compound	space group	system	functional	result	measured
NbCo2CdP3	Amm2	-	r²SCAN+rVV10	E_f -0.42 eV per atom	-
CrRu₂	Cmcm, no. 63	-	r2SCAN meta-GGA	shear modulus μ 130 GPa; Young's modulus 331 GPa	-
lenaite (silver iron sulfide)	-	-	r2SCAN meta-GGA	cell volume per atom 20.8 Å³ per atom	volume = 20.62 Å³/atom (diffraction)
TiV₂N₃	Immm, no. 71	(010)-oriented surface	r2SCAN meta-GGA	specific surface energy 2.15 J m⁻²	-
CdTi₂Se₄	C2/m, no. 12	-	r2SCAN meta-GGA	bulk modulus K 60 GPa	-
ZnAlGeN₃	P2₁, no. 4	-	r2SCAN meta-GGA	energy relative to competing phases 17 meV atom⁻¹; cohesive energy 4.64 eV per atom	-
GaTi₃O₆	Pmma, no. 51	-	r²SCAN+U	cell volume per atom 12.2 Å³ per atom	-
Mg6Sb3As	P3m1	-	HSE06+D3	cell volume per atom 23.3 Å³ per atom	-
bct tin	I4/mmm, no. 139	-	r2SCAN meta-GGA	mass density 7.22 g/cm^3; energy relative to competing phases 234 meV atom⁻¹; cohesive energy 2.99 eV per atom; total density of states (TDOS) at E_F 0.50 per eV per atom	Sn (I41/amd): cohesive energy = 301.7 kJ/mol; Sn (β (white, body-centred tetragonal), I41/amd): density = 7.29 g/cm³
Ba₅CAs₂	P1, no. 1	-	r2SCAN meta-GGA	cell volume per atom 39.3 Å³ per atom	-
MnFeSb	P63mc	-	r2SCAN meta-GGA	max. atomic moment 3.73 μ_B; volume magnetization μ_0M 0.00 T; magnitude of the spin polarization at the Fermi level 0.00 %; lowest energy among non-FM spin configurations, referenced to FM -112.6 meV per magnetic atom	-
Mn4Ni3CuAs4	P-43m	-	r2SCAN meta-GGA	E_f -0.36 eV per atom	-
Cu₄(SO₄)Se	I4̄, no. 82	-	r²SCAN+rVV10	mass density 4.80 g/cm^3; energy relative to competing phases 139 meV atom⁻¹; cohesive energy 4.04 eV per atom	-
ZrSnSiO₆	C2/m, no. 12	-	r2SCAN meta-GGA	cell volume per atom 11.3 Å³ per atom	-
NaBaAlWO₆	P4/nmm, no. 129	-	r2SCAN meta-GGA	E_f -2.78 eV per atom	-
La₂ZnNiS₅	Pnma, no. 62	-	r²SCAN+rVV10	max. atomic moment 1.45 μ_B; volume magnetization μ_0M 0.00 T; lowest energy among non-FM spin configurations, referenced to FM -10 meV per magnetic atom	-
Sn₂BiF	P2₁/m, no. 11	-	r²SCAN+rVV10	mass density 7.14 g/cm^3; energy relative to competing phases 66 meV atom⁻¹; cohesive energy 3.44 eV per atom; total density of states (TDOS) at E_F 0.00 per eV per atom	-
Na₃BI₆	C2/m, no. 12	(112̄)-oriented surface	r2SCAN meta-GGA	specific surface energy 0.09 J m⁻²	-
Cs₂BaBr₄	I4̄2d, no. 122	-	r2SCAN meta-GGA	shear modulus μ 6 GPa; Young's modulus 16 GPa	-
orthorhombic triiron boride	Pnma, no. 62	-	r2SCAN meta-GGA	bulk modulus K 210 GPa	-
In₂AlN₂	I4̄m2, no. 119	-	r2SCAN meta-GGA	magnetization M 0.00 μB per atom	-
GaHfN	Pmn2₁, no. 31	-	r2SCAN meta-GGA	mass density 10.19 g/cm^3; energy relative to competing phases 79 meV atom⁻¹; cohesive energy 5.86 eV per atom; total density of states (TDOS) at E_F 0.22 per eV per atom	-
Nb3In6Si	C2/m	-	r2SCAN meta-GGA	cell volume per atom 22.0 Å³ per atom	-
EuTiCr₃As₅	P6₃/mmc, no. 194	-	r2SCAN meta-GGA	mass density 6.50 g/cm^3; energy relative to competing phases 14 meV atom⁻¹; cohesive energy 3.89 eV per atom; total density of states (TDOS) at E_F 0.37 per eV per atom	-